Computed values

PW91 gives CHf4N2 in Cmme, No. 67 (pressurized to 10 GPa) a calculated E_gap of 0.00 eV. GLLB-SC gives FeOCl-type zirconium nitride iodide a calculated Eg (direct) of 2.620 eV. PBE predicts that tetragonal CuZr2 has a frequency of the lowest Γ-point optical mode (negative values denote imaginary frequencies) of 136.2 cm^-1. PET-OMat-S (machine-learned potential) predicts that AlGa2N3 in Cc, No. 9 (uniaxially strained by -1% along [100]) has an average volume per atom of 11.3 Å³ per atom. SCAN predicts that CMoSiTi in R3m, No. 160 has a DOS near EF (about ±0.2 eV) of 0.747 states/eV per atom and an average Fermi velocity of 3.526 10⁵ m/s. SevenNet-l3i5 (machine-learned potential) predicts that AlBi2FeO6 in P4/mmm, No. 123 (pressurized to 4.5 GPa) has an average volume per atom of 11.1 Å³ per atom. PBEsol gives silica (SiO2) in I4/mmm, No. 139 (pressurized to 12 GPa) an effective mass of electrons of 0.63 m_0. In the lab, SiO2 (amorphous) shows an electron mass of 0.5 m_e (film, tunnelling effective mass, thermally grown thin oxide, Fowler-Nordheim tunnelling). PW91 gives CuW in P4/nmm, No. 129 ((100) in-plane biaxial strain of +0.8%) a calculated E_gap of 0.00 eV. HSE06+D3(BJ) gives AsGa4Sb3 in P3m1, No. 156 a calculated E_gap of 0.00 eV. Measurements on GaAs0.25Sb0.75 (alloy, F-43m) find a band gap of 0.68 eV (polycrystal, 300 K, optical). PBEsol predicts that Cd2HgSe3 in P3m1, No. 156 (remark: doubtful) has a modulus of rigidity (Hill average) of 13.67 GPa, a Hill-averaged Young's modulus of 37.71 GPa, an elastic stiffness constant C11 of 74.98 GPa, an elastic stiffness constant C12 of 44.31 GPa, an elastic stiffness constant C13 of 37.14 GPa and an elastic stiffness constant C33 of 80.91 GPa. PBE predicts that TlGaSeTe in P4/mbm has a direction-averaged hole mass mh (harmonic mean) of 0.633 m_0 and a total energy with respect to the Fmmm-ordered phase of -2.848 meV per atom. PBEsol gives NSn in Fm-3m, No. 225 a calculated E_gap of 0.00 eV. PBEsol gives Ta3Ru3Ge2Si in P-6 a heat of formation of -0.48 eV per atom. GLLB-SC gives Ge2N2O in Cmc2_1, No. 36 (-1.5% [001] uniaxial strain, lateral dimensions fixed) a direction-averaged hole mass mh (harmonic mean) of 1.689 m_0. PBEsol predicts that Al2AsP in P3m1, No. 156 (uniaxially strained by -2.4% along [0001]) has an energy difference ΔE with respect to the unstrained lattice of 5.632 meV per atom and a uniaxial stress (tension positive) of -3.421 GPa. SevenNet-l3i5 (machine-learned potential) gives Ba2FeNbO6 in P4/mmm (+1.2% shear strain between [100] and [001]) an energy difference ΔE with respect to the unstrained lattice of 0.536 meV per atom and a tangential stress of 1.022 GPa. PBE+D3(BJ) predicts that Se in P3121 has a calculated E_gap of 0.46 eV. In experiments on it, the band gap is 1.8 eV (0 K). PBE predicts that Ag3In3SnSb in Pm has an average volume per atom of 24.8 Å³ per atom. r2SCAN predicts that AuCr4InS8 in F-43m, No. 216 (↑↓↑↓ spin stacking of (001) planes) (remark: doubtful: it includes the strain energy of another functional's geometry) has an energy difference ΔE relative to the ferromagnetically initialised solution of 58.68 meV per Cr atom. HSE06 gives C2HfSi in P3m1, No. 156 ((11-20) in-plane biaxial strain of -1.5%) a calculated E_gap of 1.54 eV. r2SCAN gives CHf2Te2 in I4/mmm, No. 139 (remark: doubtful) a DOS near EF (about ±0.2 eV) of 0.138 states/eV per atom. PBEsol predicts that Mg5SSe4 in I-4m2, No. 119 (remark: doubtful) has a direction-averaged hole mass mh (harmonic mean) of 0.536 m_0. PET-OMat-S+D3(BJ) (machine-learned potential) predicts that MgO2Zn in P3m1, No. 156 has an average volume per atom of 12.0 Å³ per atom. PBE predicts that Ge2LaMn2 in I4/mmm, No. 139 has a DOS near EF (about ±0.2 eV) of 0.674 states/eV per atom, an electron spin polarization in an energy window around EF of -34.08 % and a largest atomic spin magnetic moment of 2.206 μB. Measurements on it find an ordered moment of 3 μB (for Mn, 2 K, neutron diffraction).